compound; symmetry; system; theory; remark; result; experiment
orthorhombic PbBi₃O₇ (lead bismuth oxide); C222₁; -; DFT (PBEsol); doubtful: the average over energy may be far from the value at the Fermi level itself, and can even change the other way; density of states within about 0.4 eV of the Fermi energy 0.304 states/eV per atom; -
orthorhombic Nb-Pd compound NbPd₂; Immm; P = 9 GPa; r2SCAN meta-GGA; -; "longest Nb bond length in the first coordination shell 2.786 Å; relative volume change -3.831 %"; -
tetragonal LaCuSe (lanthanum copper selenide); P4/nmm; in the LaAuSe lattice; MS0; -; density of states within about 0.2 eV of the Fermi energy 0.081 states/eV per atom; -
CuPt4Ag3; P3m1; -; r2SCAN meta-GGA; -; density of states within about 0.2 eV of the Fermi energy 0.836 states/eV per atom; -
cubic ordered Zr₀.₅Ti₀.₅Ir₃; Fm-3m; +0.8% strain applied along the [001] axis; PET-MAD-S 1.6 (machine-learned potential); -; "E_strained − E_unstrained 0.812 meV atom⁻¹; uniaxial stress (tension positive) 2.295 GPa"; -
orthorhombic Ca₃GeO; Imma; +2.25% strain along the [010] axis, no transverse cell relaxation; HSE06 hybrid DFT; -; calculated bandgap energy 0.55 eV; unstrained Ca3GeO (Imma): band gap = 0.8 eV (powder, diffuse reflectance)
monoclinic Se₂Cl; C2/m; -; rev-vdW-DF2; -; calculated bandgap energy 0.52 eV; -
WCo2Al; Fm-3m; on the lattice of TaCo2Al; DFT-LDA; -; "density of states within about 0.2 eV of the Fermi energy 1.150 states/eV per atom; average v_F 2.099 10⁵ m/s; spin polarisation in the vicinity of the Fermi level -47.81 %; largest local magnetic moment (spin contribution) 0.691 Bohr magnetons"; -
orthorhombic Pt-Co-Ni compound PtCo₄Ni₃; Pmm2; biaxially strained by +1% in the (010) plane; HISS; doubtful: the cells may be in different spin or electronic states, so their differences needn't come from the stated change; magnetic moment per atom 1.35 Bohr magnetons per atom; -
double perovskite LiLa₂RuO₆; -; biaxially strained by -2.4% in the (001) plane; DFT (PBEsol); -; "strong-absorption onset (α = 10 μm⁻¹) 1.879 eV; R(589 nm) 32.71 %; 589 nm refractive index 3.255; optical extinction coefficient at a wavelength of 589 nm 1.115; 193 nm refractive index 2.329; optical extinction coefficient at a wavelength of 193 nm 1.418"; -
Sn3Si6C; Imm2; -0.5% biaxial strain in the (001) plane; r2SCAN meta-GGA; -; "unit cell dimension a 3.887 Å; unit-cell edge length b 3.909 Å; c lattice constant 28.46 Å; ρ 4.122 g/cm³; mean nearest-neighbor separation 2.338 Å; shortest Sn nearest-neighbour distance 2.297 Å"; -
tetragonal SrMoSe₄ (strontium molybdenum selenide); I4₁/amd; -; r2SCAN meta-GGA; -; volume 33.2 Å^3/atom; -
1T-NbS₂; -; +2% strain applied along the [11-20] axis; GFN1-xTB (tight binding); -; "density of states within about 0.2 eV of the Fermi energy 1.143 states/eV per atom; average v_F 2.002 10⁵ m/s; E_strained − E_unstrained 2.123 meV atom⁻¹; uniaxial stress (tension positive) 1.841 GPa"; -
Cs2AgRhCl6; Fm-3m; -; r2SCAN meta-GGA; -; volume 26.4 Å^3/atom; -
trigonal U₂N₂Te; P-3m1; -; r2SCAN meta-GGA; -; volume 19.6 Å^3/atom; U2N2Te (I4/mmm): volume = 19.73 Å³/atom (diffraction)
tetragonal Sr₂Sc₂O₅ (strontium scandium oxide); P4/mmm; -; r2SCAN meta-GGA; doubtful; directionally averaged hole effective mass (harmonic mean) 1.175 m_0; -